Crystal & Space group & Case & Method & Result & experimental value \\
\hline
HfO$_{2}$ & P4$_{2}$/nmc, no. 137 & uniaxial strain ε = -1.6% along [100] & r²SCAN & length of lattice vector c 5.212 Å; volumetric mass density 10.55 g/cm³; ⟨d$_{NN}$⟩ 2.052 Å; min. O–1NN distance 2.044 Å; longest O–neighbour distance in the first coordination sphere 2.068 Å; mean ε$_{trans}$ 0.586 % & unstrained HfO2 (tetragonal, P42/nmc): density 10.1 g/cm³ \\
ScGaN$_{2}$ & P4/mmm, no. 123 & uniaxial strain ε = +0.8% along [110] & GGA-PBE & lattice parameter a 3.125 Å; length of lattice vector c 4.433 Å; volumetric mass density 5.473 g/cm³; ⟨d$_{NN}$⟩ 2.199 Å; min. Sc–1NN distance 2.199 Å; longest Sc–neighbour distance in the first coordination sphere 2.221 Å & - \\
InGaAlP$_{3}$ & P3m1, no. 156 & initial space group P3m1, form 2 & SevenNet-0 (machine-learned potential) & cell volume per atom 22.6 Å3/atom & - \\
LiPt7 & Fm-3m & - & MACE-MPA-0 (machine-learned potential) & cell volume per atom 15.1 Å3/atom & volume 14.41 Å³/atom (diffraction) \\
PbCdF$_{4}$ & P4/mmm, no. 123 & - & GGA-PBE & orientationally averaged effective hole mass (harmonic average) 2.342 m_0; Voigt–Reuss–Hill shear modulus 18.64 GPa; Young's modulus E in the Hill approximation 51.84 GPa; elastic tensor component C$_{11}$ 107.9 GPa; elastic tensor component C$_{12}$ 67.76 GPa & - \\
GeSi$_{2}$N$_{4}$ & I-42d, no. 122 & - & GGA-PBE & low-frequency dielectric constant 10.2 & - \\
GaN & - & (10-10)-plane biaxial strain: +2.4% & PBEsol+D3(BJ) & softest optical mode frequency at q = 0 (negative if unstable) 130.6 cm⁻¹ & - \\
Sr$_{3}$Hf$_{2}$SnO$_{9}$ & P-3m1, no. 164 & - & GGA-PBEsol & theoretical band gap E$_{g}$ 4.24 eV & - \\